Computed values

| formula | symmetry | case | method | remark | net magnetic moment μ [Bohr magnetons per atom] | measured |
|---|---|---|---|---|---|---|
| cubic double perovskite barium iron molybdate | - | +0.75% strain applied along the [111] axis | DFT (PBEsol) | - | 0.40 | Ba2FeMoO6 (Fm-3m): net moment 0.39 μB/atom (give or take 0.1, with Fe on 1.5% of the Mo sites, at 5 K, by SQUID magnetometry, on a polycrystal) |
| orthorhombic CdMnS3Zn | Imm2 | -0.75% equibiaxial strain in (001) | DFT (PBEsol) | - | 0.00 | - |
| MoVTe2Se2 | P3m1 | +1.5% biaxial strain in the (0001) plane | r²SCAN+rVV10 | - | 0.17 | - |
| orthorhombic FeNiPtTi | Pmmm | same cell size and shape as MnFePtNi | r²SCAN+rVV10 | doubtful | 0.47 | - |
| orthorhombic FeNiPt | Imm2 | same cell size and shape as FeCoNi | BLYP | - | 1.16 | - |
| orthorhombic CdCuO3Zn | Imm2 | - | DFT (PBE) | - | 0.17 | - |
| Fe3Se4 | C2/m | spins ferromagnetic | DFT (r2SCAN) | - | 0.62 | Fe3Se4 (C2/m): saturation moment per atom 0.1286 μB (powder, experimental value quoted from Lambert-Andron 1969) |
| trigonal Se4SnV | P3m1 | - | DFT-LDA | - | 0.18 | - |
| tetragonal Fe2NiRh | P4/mmm | +1.5% strain applied along the [001] axis | WC | - | 1.89 | - |
| Cl2NiO8 | - | freestanding sheet | DFT (r2SCAN) | - | 0.18 | - |
| rhombohedral Co8Cu2TaTi | R3m | -3% axial strain along [0001] at fixed cross-section | DFT (PBEsol) | doubtful | 0.47 | - |
| NiHI | P63/mmc | on the lattice of VHI | DFT-LDA | - | 0.00 | - |
| orthorhombic HfO8Ti2V | Cmmm | -1.6% strain applied along the [100] axis | vdW-DF-C09 | - | 0.08 | - |
| monoclinic Co5Pd2 | C2/m | +1.5% equibiaxial strain in (100) | DFT (PBEsol) | - | 1.31 | - |
| tetragonal Al5Co4Ni | P4/m | -1.2% equibiaxial strain in (001) | DFT (PBEsol) | - | 0.06 | - |
| spinel FeCr2S4 | Fd-3m | -1.5% biaxial strain in the (001) plane | DFT (r2SCAN) | not the ground state | 1.43 | unstrained FeCr2S4 (spinel, Fd-3m): saturation moment per atom 0.214 μB |
| hexagonal AgCo | P63/mmc | magnetic moments reversed on every other (11-20) plane | DFT (PBE) | - | 0.00 | - |
| monoclinic Ni2Pd | C2/c | - | DFT (PBE) | - | 0.56 | - |
| MnMoSi2 | P21 | on the lattice of MnMoGe2 | DFT (PBE) | - | 0.61 | - |
| cubic CGeNi | F-43m | same cell size and shape as NiSiC | DFT (r2SCAN) | - | 0.00 | - |
| VReS3Se | P3m1 | on the lattice of MoReS3Se | PBE+D3(BJ) | - | 0.19 | - |
| cubic Dy2IrNi | Fm-3m | +1% strain applied along the [001] axis | DFT (r2SCAN) | - | 2.39 | - |
| trigonal vanadium diselenide | P-3m1 | - | PBE+D3(BJ) | not the ground state | 0.16 | - |
| tetragonal CrN2Ta | P4/mmm | FM spin arrangement | DFT-LDA | - | 0.56 | - |